Task: estimate the r²SCAN result for Zn4O3S(100) [I-42m, #121] (7.2 Å film).
Answer: calculated minimum direct band gap 0.613 eV

Task: estimate the r²SCAN result for a two-dimensional structure of SnSe (tin selenide) [P21/m, #11] (1 layer) (remark: doubtful: the cells may differ in a second way, such as a distortion that only some of them made, so their differences needn't come from the stated change).
Answer: calculated minimum direct band gap 1.192 eV
In experiments on bulk SnSe (orthorhombic (GeS-type, Pnma)), the smallest direct gap is 1.07 eV (single crystal, 20 K, photoreflectance).

Task: estimate the LDA result for MgCd2Se3 (magnesium cadmium selenide) [P-3m1, #164] (remark: doubtful: the gap is so narrow that the bands may be crossed or inverted).
Answer: calculated minimum direct band gap 0.664 eV

Task: estimate the LDA result for 1T-hafnium disulfide.
Answer: calculated minimum direct band gap 1.704 eV

Q: What does PBEsol give for TiGeO4(100) [C2/m, #12] (9.3 Å film)?
A: The calculated minimum direct band gap is 2.396 eV.

Q: What does HISS+SOC give for Cd2Pb4S3Se3(010) [C2/m, #12] (6.2 Å film)?
A: The calculated minimum direct band gap is 0.269 eV.

Task: estimate the HSE06+D3(BJ) result for a sheet of SbSe [C2/m] (2 layers) (remark: doubtful).
Answer: calculated minimum direct band gap 0.280 eV

Task: estimate the LDA result for the (001) surface of Sc2S3 [Fddd] (10.9 Å film).
Answer: calculated minimum direct band gap 1.467 eV
When bulk Sc2S3 (Fddd) is measured, the band gap is 2.78 eV.

Q: What does HISS give for a (11-20) slab of MgZn2O3 (magnesium zinc oxide) [P-3m1, #164] (4.5 Å film)?
A: The calculated minimum direct band gap is 2.082 eV.
Measurements on MgZn2O3 (alloy, P63mc) find a band gap of 3.99 eV (film, optical transmission).

Task: estimate the HSE06 result for a (110) slab of RbTlS (rubidium thallium sulfide) [C2/m, #12] (8.4 Å film).
Answer: calculated minimum direct band gap 1.834 eV

Q: What does WC give for a (11-20) slab of CsSnSb (cesium tin antimonide) [P63mc, #186] (4.5 Å film)?
A: The calculated minimum direct band gap is 0.987 eV.

Q: What does HSE06 give for a (11-20) slab of BaSiF6 (barium hexafluorosilicate) [R-3m, #166] (3.6 Å film)?
A: The calculated minimum direct band gap is 8.468 eV.

Task: estimate the PBEsol result for a (010) slab of CaMg2S3 (calcium magnesium sulfide) [Immm, #71] (10.8 Å film).
Answer: calculated minimum direct band gap 3.126 eV

Q: What does HSE06+D3 give for a two-dimensional structure of LaPtI (lanthanum platinum iodide) [P-3m1, #164] (1 layer)?
A: The calculated minimum direct band gap is 1.616 eV.

Q: What does HSE06 give for AlGaSSe2(010) [Cc, #9] (11.5 Å film)?
A: The calculated minimum direct band gap is 3.058 eV.

Task: estimate the HISS result for a two-dimensional structure of SnB2O3F2 [P31m, #157] (1 layer).
Answer: calculated minimum direct band gap 5.594 eV

Task: estimate the HSE06 result for a (100) slab of Si (silicon) [P21/m, #11] (14.2 Å film, hydrogen-capped).
Answer: calculated minimum direct band gap 1.454 eV and surface formation energy with respect to the bulk and H2 molecules 0.077 J m⁻²
As measured, bulk Si (Fd-3m) has a smallest direct gap of 3.4 eV (300 K).

Q: What does HSE06+D3 give for a sheet of Mo3S3SeTe2 [Cm] (2 layers)?
A: The calculated minimum direct band gap is 1.079 eV and the hole conductivity effective mass (directional harmonic mean) is 0.953 m₀.

Q: What does HSE06+D3(BJ) give for a sheet of InSb3S2Te4 [P1] (2 layers)?
A: The calculated minimum direct band gap is 1.052 eV and the hole conductivity effective mass (directional harmonic mean) is 0.252 m₀.

Q: What does HSE06 give for a (010) slab of La2S3 (lanthanum sulfide) [C2/m, #12] (6.3 Å film)?
A: The calculated minimum direct band gap is 3.220 eV.
In experiments on bulk La2S3 (γ, Th3P4-defect structure, I-43d), the optical gap is 2.8 eV.

Task: estimate the HSE06 result for the (110) surface of Al2CO [I-42d] (9.4 Å film).
Answer: calculated minimum direct band gap 2.478 eV

Q: What does r²SCAN give for a (010) slab of Sc5GaN6 (scandium gallium nitride) [C2/m, #12] (14.1 Å film)?
A: The calculated minimum direct band gap is 0.993 eV.

Q: What does HSE06 give for a (11-20) slab of CsBr3 (cesium tribromide) [R-3m, #166] (6.4 Å film)?
A: The calculated minimum direct band gap is 3.396 eV.

Q: What does HSE06 give for Ga5P2As2Sb [C2, #5]?
A: The calculated minimum direct band gap is 1.740 eV and the hole conductivity effective mass (directional harmonic mean) is 0.206 m₀.

Task: estimate the HSE06 result for a (010) slab of YZrSe3 (yttrium zirconium selenide) [P21/m, #11] (3.8 Å film).
Answer: calculated minimum direct band gap 0.825 eV

Task: estimate the HSE06 result for a (010) slab of AuAlS2 (gold aluminum sulfide) [P2/c, #13] (10.6 Å film).
Answer: calculated minimum direct band gap 2.604 eV

Task: estimate the HISS result for Ga4NPAs2 [I-42m].
Answer: calculated minimum direct band gap 1.407 eV

Task: estimate the HISS result for BiSbSeTe2 [Cm].
Answer: calculated minimum direct band gap 0.610 eV and hole conductivity effective mass (directional harmonic mean) 0.155 m₀

Q: What does HISS give for the (010) surface of FeAsSe [P21/c] (8.7 Å film)?
A: The calculated minimum direct band gap is 1.180 eV.
Experimentally, bulk FeAsSe (arsenopyrite type, P21/c) has a band gap of 0.6 eV (ceramic, thermal gap, from data at 600-900 K, resistivity versus temperature).

Q: What does HSE06 give for GaIn4P3As2(100) [Imm2, #44] (6.2 Å film)?
A: The calculated minimum direct band gap is 1.360 eV.

Task: estimate the GW (G0W0@r2SCAN) result for a (11-20) slab of RbLaS2 (rubidium lanthanum sulfide) [R-3m, #166] (6.4 Å film).
Answer: calculated minimum direct band gap 4.163 eV

Q: What does HSE06 give for BeGeN2(100) [Pna21, #33] (7.7 Å film)?
A: The calculated minimum direct band gap is 2.696 eV.
When bulk BeGeN2 (Pmc21) is measured, the band gap is 4.9 eV (powder, diffuse reflectance).